First-principles data

formula  space group  system  observed  functional  calculated band gap [eV]
rhombohedral Br₄Cs₆O  R3̄c, No. 167  -0.8% (0001) biaxial strain  -  HSE06+D3(BJ)  2.93
hexagonal Br₈Ge₃Sn  P6̄m2, No. 187  -  -  HSE06@PBE  2.34
trigonal AsGa₂P  P3m1, No. 156  +0.8% (0001) biaxial strain  unstrained AsGa2P (alloy, F-43m): band gap = 2.0 eV (300 K)  GW (G0W0@PBE)  1.26
orthorhombic HfNb₂O₈Zr  C222, No. 21  -  -  HSEsol  0.00
tetragonal NaSn  P4/mmm, No. 123  -  -  PBEsol  0.00
CdSnO2  P4/mmm  -  -  PBE  0.00
orthorhombic Ge₂N₂O  Cmc2₁, No. 36  under uniaxial strain of -0.5% in the [001] direction  -  PBE0@PBE  5.10
GeSi2N4  P21/m  -  -  optB88-vdW  3.73
trigonal CCrN₂Ti₂  P3̄m1, No. 164  -  -  r2SCAN+rVV10  0.00
trigonal Al₂CS  P3m1, No. 156  -2.4% (112̄0) biaxial strain  -  PBEsol  1.36
orthorhombic titanium orthosilicate  Cmmm, No. 65  -0.8% (001) biaxial strain  -  GW (G0W0@LDA)  2.80
tetragonal As₂BGa  P4̄m2, No. 115  -  -  LDA  0.40